Within TPSS, W2MoGe2Si4 [Cm] is found to have a computed band gap of 0.00 eV.

ordered AlAs$_{0.5}$Sb$_{0.5}$ [P3m1, No. 156] was studied in SevenNet-l3i5 (machine-learned potential), where its volume equals 26.9 Å³ per atom.

Within GLLB-SC, AlBO$_{3}$ [R$\bar{3}$c, No. 167] (same cell size and shape as GaBO$_{3}$) is found to have a computed smallest direct gap of 9.034 eV.

Within PBEsol, RbAuSe [Cmcm, No. 63] (+2.4% (100) biaxial strain) is found to have an electron effective mass of 0.40 electron masses.

Within PBEsol, Ba$_{2}$LaTaO$_{6}$ [Fm$\bar{3}$m, No. 225] is found to have a volume of 16.2 Å³ per atom.

Within PBE, ordered Sc$_{0.5}$In$_{0.5}$N [P4/mmm, No. 123] (remark: without LO-TO splitting) is found to have a highest zone-center phonon of 492 cm⁻¹.

PtFeCo$_{3}$Ni$_{3}$ [P4mm, No. 99] was studied in r²SCAN, where its magnetic moment equals 1.38 μB per atom.

Within r²SCAN, a free-standing 2D crystal of InSbTe$_{3}$ (isotropic in-plane strain of -1.5%) is found to have an ionization energy of 5.08 eV.

Sr$_{2}$HfSnO$_{6}$ [I4/m, No. 87] was studied in r²SCAN, where its volume equals 13.5 Å³ per atom.

Within PBEsol, MoNb$_{6}$N$_{7}$ [R$\bar{3}$m, No. 166] is found to have a formation energy of -1.07 eV per atom.

Within PBE, AuHgSn$_{8}$ [C222, No. 21] (uniaxial [100] strain of +1.6%, laterally clamped) (remark: doubtful) is found to have a density of states within about 0.2 eV of the Fermi level of 0.371 states/eV per atom.

Ga$_{2}$PBi [R3m, No. 160] (uniaxial strain ∥ [0001]: -2%) was studied in PBE+D3, where its density of states within about 0.2 eV of the Fermi level equals 0.144 states/eV per atom.

Within revTPSS, LaYSc2O6 [P3m1] is found to have a computed smallest direct gap of 3.772 eV.

Within PBE, Ni$_{3}$SSe$_{2}$ [P3m1, No. 156] is found to have a density of states within about 0.4 eV of the Fermi level of 0.814 states/eV per atom.

Within LDA (VWN), TaZr2W4Al [P4/mmm] is found to have a density of states within about 0.2 eV of the Fermi level of 1.040 states/eV per atom.

CrSi [P6$_{3}$/mmc, No. 194] (↑↓↑↓ spin stacking of (0001) planes) was studied in PBE, where its volume equals 17.1 Å³ per atom. Experimentally, CrSi (P213) has a volume of 12.33 Å³/atom (diffraction).

Within PBEsol, Sr$_{2}$TiMnO$_{6}$ [P4/mmm, No. 123] (uniaxial [110] strain of +2.4%, laterally clamped) (remark: not the ground state) is found to have a computed band gap of 0.00 eV.

Within PBE, a free-standing 2D crystal of FeI$_{2}$ (isotropic in-plane strain of -1.2%) is found to have a magnetic moment of 1.33 μB per atom.

Within PET-MAD-S 1.6 (machine-learned potential), La2In3Sn2Pb [Pmmm] is found to have a bulk modulus of 43 GPa.

3R-MoSSe [R3m] (+2% uniaxial strain along [11-20], other dimensions held) was studied in HSE06@PBE, where its computed smallest direct gap equals 2.030 eV.

InAg$_{3}$Se$_{2}$ [Pmmm, No. 47] was studied in PET-OMAD-S (machine-learned potential) (remark: without LO-TO splitting), where its highest zone-center phonon equals 206 cm⁻¹.

La$_{8}$Ni$_{2}$Cr$_{2}$O$_{17}$ [C2, No. 5] was studied in PBE+U, where its volume equals 13.6 Å³ per atom.

Within PBE, Pb$_{2}$TiSnO$_{6}$ [P4/mmm, No. 123] is found to have a hole mass (harmonic mean over directions) of 0.479 m_e.

LuYAl2O6 [R32] (at 6 GPa) was studied in HSE06@PBE, where its computed smallest direct gap equals 7.308 eV.